Calculated properties

## Ga2Se2S [Cm], on the lattice of Sb2Se2S
r²SCAN+rVV10 results
remark: doubtful: a control may not isolate what it is meant to, or may not be quite as described
effective mass of electrons: 0.13 m0

## CsKSeF6 [No. 149]
DFT (PBEsol) results
effective mass of electrons: 2.56 m0

## C11H12FIN4O3 [P1]
r²SCAN+rVV10 results
effective mass of electrons: 1.91 m0

## CS14 [No. 166], at a pressure of 1.5 GPa
r²SCAN+D3(BJ) results
effective mass of electrons: 0.52 m0

## InSb3S2Te4 [No. 6], biaxially strained by +2% in the (001) plane, cell otherwise fixed
rev-vdW-DF2 results
remark: doubtful: the gap is so narrow that the bands may be inverted
effective mass of electrons: 0.31 m0

## Si (elemental silicon) [No. 12], +2.4% isotropic strain within the (010) plane
GFN1-xTB (tight binding) results
remark: doubtful
effective mass of electrons: 0.48 m0
experimental value: unstrained Si (Fd-3m): electron mass 0.26 mₑ (a conductivity mass)

## Mg2CdPbSeTe3 [Pm]
EV93 results
effective mass of electrons: 0.29 m0

## C6H8N2O2 [P21/c], at 2 GPa
r²SCAN+D3(BJ) results
effective mass of electrons: 2.40 m0

## Cs2HfBr5I [No. 107], -2% isotropic strain within the (110) plane
HLE17 results
remark: doubtful
effective mass of electrons: 2.56 m0

## C5H5ClIAs [No. 11], at a pressure of 2 GPa
r²SCAN+D3(BJ) results
remark: doubtful
effective mass of electrons: 1.43 m0

## YCoZn4 [No. 216], at a pressure of 10 GPa
DFT (r2SCAN) results
effective mass of electrons: 0.71 m0

## Ca6W2N6O [R-3], at 9 GPa
AM05 results
effective mass of electrons: 1.21 m0

## C4H10 [No. 14], at a pressure of 4 GPa
SCC-DFTB+LJ (tight binding) results
remark: doubtful
effective mass of electrons: 0.97 m0

## scheelite-type calcium molybdenum oxide [No. 88], +0.8% isotropic strain within the (100) plane
BEEF-vdW results
effective mass of electrons: 2.56 m0

## Sr3Ga3Ge2TaO14 [No. 150], +2% isotropic strain within the (0001) plane
r²SCAN+D3(BJ) results
effective mass of electrons: 0.43 m0

## Sr5N2Se2 [No. 12], -3% isotropic strain within the (001) plane
DFT (PBEsol) results
effective mass of electrons: 0.24 m0